Simulation summary

Crystal; Space group; System; Functional; Result; experimental value
In2MgN2; R-3m; gap: own, wavelength: 276, thickness: 500; r2SCAN+rVV10 with independent particles and r2SCAN+rVV10's gap, at long wavelengths; "long-wave refractive index by independent particles 3.06; long-wave birefringence by independent particles 0.517"; -
Y6Ga2Al; Pnma; wavelength: 555, thickness: 200; r2SCAN, from the optical spectrum; plasma energy of the free electrons 1.57 eV; -
Al2Si; Fm-3m; -; r2SCAN; magnetic moment 0.00 μB/atom; -
ordered GdI0.5Cl2.5; Pm; -; r2SCAN; computed band gap 2.29 eV; -
Pt6Si5; P21/m; -; r2SCAN; bulk modulus 198 GPa; -
TlSn4Se8; R-3m; -; the bands' velocities (r2SCAN, with PBEsol's spin-orbit correction); plasma energy in r2SCAN 2.16 eV; -
chalcopyrite zinc tin phosphide; I-42d; -; HSE06+D3; computed band gap 1.91 eV; band gap 1.66 eV
Mn3FeS6; R-3; (11-20) surface; r2SCAN; work function 5.83 eV; -
sodium yttrium oxide (NaYO2); C2/c; -; r2SCAN; volume 13.6 Å³/atom; volume 13.62 Å³/atom (diffraction)
Cu2ZnGeTe4; I-4; temperature: 300, mass of: Ge, mass: 28.1; Boltzmann equation in r2SCAN+rVV10, with Ge's mass set to 28.1; "mean width of the phonons, as a share of their frequency, at 300 K by the Boltzmann equation in r2SCAN, with one element's mass changed 1.10 %; share of the lattice thermal conductivity that is tunnelling between modes at 300 K by the Boltzmann equation in r2SCAN, with one element's mass changed 0.85 %; share of the heat-carrying phonons' scattering that is by four-phonon collisions at 300 K by the Boltzmann equation in r2SCAN, with one element's mass changed 16.1 %; free path beyond which half of the heat is carried at 300 K by the Boltzmann equation in r2SCAN, with one element's mass changed 154.5 nm"; -
tungsten pentoxide (W2O5); P2/m; -; r2SCAN+U; formation energy -2.08 eV/atom; W2O5 (phase not stated): formation enthalpy -337.9 kcal/mol (298 K)
Pb2CaO3; Pnma; -; r2SCAN; magnetic moment 0.00 μB/atom; -